MS2 gives a freestanding sheet of ordered Sn0.5Ge0.5S2 (+1% uniaxial strain in its plane, at right angles to a shortest lattice vector) a VBM depth below vacuum of 6.8 eV.
DFT (PBE) predicts that neodymium oxychloride (space group Cmme) has an a-axis lattice constant of 5.661 angstrom, a unit-cell parameter b of 5.696 angstrom, a unit-cell edge length c of 6.931 angstrom, a ρ of 5.816 g/cc and a nearest-neighbor distance averaged over all atoms of 2.604 angstrom.
MACE-MPA-0 (machine-learned potential) gives Ti2ZrSi2 (space group I4/mmm) an elastic constant C44 of 84.55 GPa and a Hill-averaged Poisson ratio of 0.356.
optB88-vdW gives 2H-tungsten diselenide (remark: without LO-TO splitting) a highest phonon wavenumber at q = 0 (without LO–TO splitting) of 295 cm-1. In experiments on WSe2 (P63/mmc), the highest zone-centre phonon is 310 cm⁻¹ (resonant Raman scattering).
HSE06@PBE predicts that LiAgCl2 (space group R-3m) has a computed minimum vertical band gap of 4.630 eV.
PET-OMAD-S (machine-learned potential) predicts that ScB7N8 (space group Imm2) (remark: doubtful: it includes the strain energy of another functional's geometry) has an enthalpy of formation of -0.8 eV per atom.
DFT (r2SCAN) gives ordered PbS0.5Se0.5 (space group P4/nmm) (-0.75% biaxial strain in the (001) plane) a computed Eg of 0.6 eV. Experimentally, unstrained PbS0.5Se0.5 (alloy, Fm-3m) has a band gap of 0.33 eV (300 K).
HSEsol gives cubic barium titanate (space group Pm-3m) a computed minimum vertical band gap of 3.252 eV. Experimentally, BaTiO3 (Pm-3m) has a band gap of 3.41 eV (thermal gap from high-temperature equilibrium conductivity (above 600 C), conductivity minimum vs PO2).
DFT (PBE) gives Cu2GaAlO4 (space group P-3m1) a lowest q = 0 optical phonon frequency ν_opt (minus sign if imaginary) of 62.45 cm-1.
DFT (PBE) predicts that ordered Ga0.75Al0.25As (space group P-4m2) has a volume of 24 A^3/atom.
rev-vdW-DF2 gives BiCrS2Br2 (space group Pmm2) (+2.4% uniaxial strain along [010]) a DOS near EF (about ±0.2 eV) of 0.258 states/eV per atom, a spin polarization around the Fermi energy of 99.63 %, a maximum site-projected spin moment of 3.005 μ_B, an E_strain of 2.772 meV/atom and a uniaxial stress (tension positive) of 1.530 GPa.
DFT (PBEsol) predicts that HfSn3O8 (space group C2/m) (+2.4% biaxial strain in the (001) plane, other dimensions held) has a nearest-neighbor distance averaged over all atoms of 2.100 angstrom, a shortest Hf nearest-neighbour distance of 2.100 angstrom and a distance from Hf to its farthest first-shell neighbor of 2.109 angstrom.
SevenNet-0+D3(BJ) (machine-learned potential) gives ZrPtSe4 (space group P2/m) (+3.38% shear strain between [001] and [010]) a lowest q = 0 optical phonon frequency ν_opt (minus sign if imaginary) of -26.57 cm-1.
DFT (r2SCAN) predicts that Al3AsSb2 (space group Imm2) has a B0 of 62 GPa.
PBE+D4 gives Lu6ZnInC2 (space group P4/mmm) a DOS near EF (about ±0.2 eV) of 0.679 states/eV per atom.
non-SCC DFTB (tight binding) gives beta-silicon nitride (space group P63/m) (at 16 GPa) (remark: without LO-TO splitting) a highest phonon wavenumber at q = 0 (without LO–TO splitting) of 1273 cm-1. Experiment gives Si3N4 (P63/m) at ambient pressure a highest zone-centre phonon of 1047 cm⁻¹ (Raman).
TASK gives InS (space group R3m) (at 1.5 GPa) a computed minimum vertical band gap of 1.859 eV. Measurements on InS (β, orthorhombic) at ambient pressure find a smallest direct gap of 2.58 eV.
DFT (PBE) predicts that Zn2GaAl3O8 (space group Cm) (-3% uniaxial strain along [001]) has a distance from Ga to its farthest first-shell neighbor of 2.086 angstrom and a mean lateral strain ε_lat of 1.106 %.
TPSS predicts that CoCu (space group Pmmn) (on the lattice of PtCu) has a DOS near EF (about ±0.2 eV) of 1.003 states/eV per atom, a spin polarization around the Fermi energy of -68.36 % and a maximum site-projected spin moment of 1.788 μ_B.
EAM (force field) gives NiAgCu2 (space group R3m) a Hill-averaged shear modulus GH of 28.22 GPa, a Hill Young's modulus EH of 78.37 GPa, an elastic constant C11 of 159.2 GPa, an elastic constant C12 of 92.81 GPa, an elastic constant C13 of 86.47 GPa and an elastic constant C33 of 208.4 GPa.
DFT (PBE) gives MnFeC2O6 (space group R-3) a maximum site-projected spin moment of 4.484 μ_B.
RPBE+D3 predicts that Cu2CdSnO4 (space group P-3m1) has a net spin moment of 0.0 μB/atom.
PBE+D3(BJ) predicts that MoReS3Se (space group Pm) (+3% biaxial strain in the (001) plane) has a computed Eg of 0.0 eV.
PET-OMAD-S+D3(BJ) (machine-learned potential) predicts that CsPbBr2I (space group Amm2) (+1.5% uniaxial strain along [100]) has a volume of 42 A^3/atom.
PET-OMAD-S (machine-learned potential) gives Ti3VSi2Ge2 (space group Pmmm) (at 4 GPa) (remark: without LO-TO splitting) a highest phonon wavenumber at q = 0 (without LO–TO splitting) of 373 cm-1.
DFT (PBEsol) gives PbRuO4 (space group P-421m) (-1% biaxial strain in the (100) plane) a volume of 12 A^3/atom.
SevenNet-0 (machine-learned potential) predicts that yttrium chromite (space group R3c) (remark: without LO-TO splitting) has a highest phonon wavenumber at q = 0 (without LO–TO splitting) of 655 cm-1.
LAK gives Ba3Ti2SnO9 (space group Cmm2) (+1.2% uniaxial strain along [010]) a computed Eg of 3.0 eV.
rev-vdW-DF2 gives SnWTe4 (space group P2/m) a volume of 29 A^3/atom.
DFT (PBEsol) gives Hf3ZrN4 (space group Pm-3m) a Hill-averaged Poisson ratio of 0.252, a polycrystalline longitudinal elastic wave velocity vl of 6.449 km/s, a transverse elastic wave velocity in the polycrystal of 3.712 km/s and a ΘD (elastic) of 544.8 K.
DFT (PBE) gives ZrWHf2N4 (space group P-3m1) an enthalpy of formation of -1.1 eV per atom.
MACE-MPA-0 (machine-learned potential) predicts that silicon carbide (space group F-43m) (on the lattice of GeC) has a B0 of 99 GPa. When unstrained SiC (β (cubic), F-43m) is measured, the bulk modulus is 224 GPa.